First-principles data

When Be4TeO7 (space group P63mc) is calculated with HSEsol, the volume is 8.9 Å^3/atom. As measured, Be4TeO7 (F-43m) has a volume of 9.06 Å³/atom (diffraction).

We ran r²SCANh on cubic K3Sb and found that its volume is 37.6 Å^3/atom. In experiments on K3Sb (Fm-3m), the volume is 38.29 Å³/atom (diffraction).

When orthorhombic NiZn2O4 (space group Imma) is calculated with r²SCAN+U, the volume is 10.1 Å^3/atom.

We ran r2SCAN meta-GGA on Nd2NiPdO5 (space group P41) and found that its volume is 13.0 Å^3/atom.

We ran r2SCAN meta-GGA on Sc3AlB (space group Pm-3m) and found that its volume is 20.0 Å^3/atom.

We ran HSE06 hybrid DFT on Al4Si3O12 (space group Pmma) and found that its volume is 9.4 Å^3/atom.

We ran r²SCAN+rVV10 on monoclinic Tl2GeS4 (space group P2_1/c) and found that its volume is 25.9 Å^3/atom.

We ran r2SCAN meta-GGA on cubic SnSe2 (space group Fd-3m) and found that its volume is 27.2 Å^3/atom. When SnSe2 (P-3m1) is measured, the volume is 25.64 Å³/atom (diffraction).

When phenacite-type Ge3N4 is calculated with r2SCAN meta-GGA, the volume is 12.3 Å^3/atom.

When rhombohedral Rh3FeO6 (space group R3) is calculated with r²SCAN+U, the volume is 10.5 Å^3/atom.

When orthorhombic AlGaTe3 (space group Cmc2_1) is calculated with r2SCAN meta-GGA, the volume is 32.2 Å^3/atom.

We ran r2SCAN meta-GGA on cubic Al2CuTa3C (space group Fd-3m) and found that its volume is 14.1 Å^3/atom.

We ran r²SCAN+U on monoclinic AlMnCaF7 (space group P2/m) and found that its volume is 14.3 Å^3/atom.

When tetragonal Tl3CdNa4 (space group P-4m2) is calculated with r2SCAN meta-GGA, the volume is 25.4 Å^3/atom.

We ran r2SCAN meta-GGA on trigonal AlGa2Ni2 (space group P-3m1) and found that its volume is 13.5 Å^3/atom.

We ran r²SCAN+rVV10 on Ba8O7 (space group Fm-3m) and found that its volume is 22.5 Å^3/atom.